DFT results

## Mg<sub>2</sub>NbN<sub>3</sub> in C2/c
DFT (r2SCAN) results
density: 4.14 g/cm³
energy above competing phases: -165 meV/atom
cohesive energy: 5.28 eV/atom

## TiPtSi(112) in Pnma, slab: large
DFT (r2SCAN) results
adsorption energy of H by r2SCAN: -0.82 eV
adsorption energy of N by r2SCAN: -1.66 eV
adsorption energy of H less that of N by r2SCAN: 0.832 eV

## TiV2O4 in Fd-3m, (310) surface
r2SCAN+U results
surface energy: 1.67 J/m²

## boron subarsenide (B<sub>6</sub>As)
r2SCAN+rVV10 results
bulk modulus: 193 GPa
experiment: bulk modulus 150 GPa (powder, 300 K, synchrotron X-ray diffraction in a diamond anvil cell)

## HfTa<sub>5</sub>C<sub>5</sub>(131) in Cm, slab: large
the study of adsorption in BEEF-vdW (on RPBE's structures) results
spread of the adsorption energy of H over BEEF-vdW's ensemble: 0.09 eV

## HoMoC<sub>2</sub>(101) in Pnma
DFT (r2SCAN) results
adsorption energy of H by r2SCAN: -1.16 eV
adsorption energy of OH by r2SCAN: -2.877 eV
adsorption energy of H less that of OH by r2SCAN: 1.71 eV

## Y4Bi2O in I4/mmm
DFT (r2SCAN) results
net moment: 0.00 μB per atom

## BaMnGaF<sub>7</sub> in C2/c
r2SCAN+U results
shear modulus: 28 GPa
Young's modulus: 74 GPa

## K<sub>4</sub>ZnAs<sub>2</sub> in R-3m
r2SCANh results
net moment: 0.00 μB per atom

## Li<sub>2</sub>Ta<sub>3</sub>N<sub>5</sub> in C2/m
DFT (r2SCAN) results
density: 10.49 g/cm³
energy above competing phases: 20 meV/atom
cohesive energy: 6.39 eV/atom
states at Fermi level: 0.15 per eV per atom

## Ni<sub>4</sub>Ta<sub>2</sub>O<sub>9</sub>(110) in Pbcn
DFT (r2SCAN) results
surface energy: 1.21 J/m²

## AgAlTe2 in I-42d, face: (1 0 1)
a search for surface states (r2SCAN+rVV10) results
calculated part of the gap that surface states fill: 0.00 eV
calculated reach of filled surface states into the gap: 0.00 eV
calculated reach of empty surface states into the gap: 0.00 eV

## Chevrel-phase SnMo<sub>6</sub>S<sub>8</sub>
DFT (r2SCAN) results
energy of formation: -0.76 eV per atom

## Co<sub>2</sub>Ni<sub>3</sub> in R-3m
DFT (r2SCAN) results
largest atomic moment: 1.98 μB
magnetisation: 1.29 T
size of the spin polarisation at Fermi level: 72 %
lead of parallel spins over the best other order: 17 meV per magnetic atom
experiment: Ni0.6Co0.4 (alloy, fcc, Fm-3m): saturation magnetisation 1.16 T

## KMnO2 in C2/m
r2SCAN+U results
density: 3.99 g/cm³
energy above competing phases: 26 meV/atom

## EuGe2-type CaSi2 in P-3m1, (01-11) surface
the study of adsorption in BEEF-vdW (on RPBE's structures) results
spread of the adsorption energy of H over BEEF-vdW's ensemble: 0.09 eV
spread of the adsorption energy of CO over BEEF-vdW's ensemble: 0.16 eV
spread of the adsorption energy of H less that of CO over BEEF-vdW's ensemble: 0.12 eV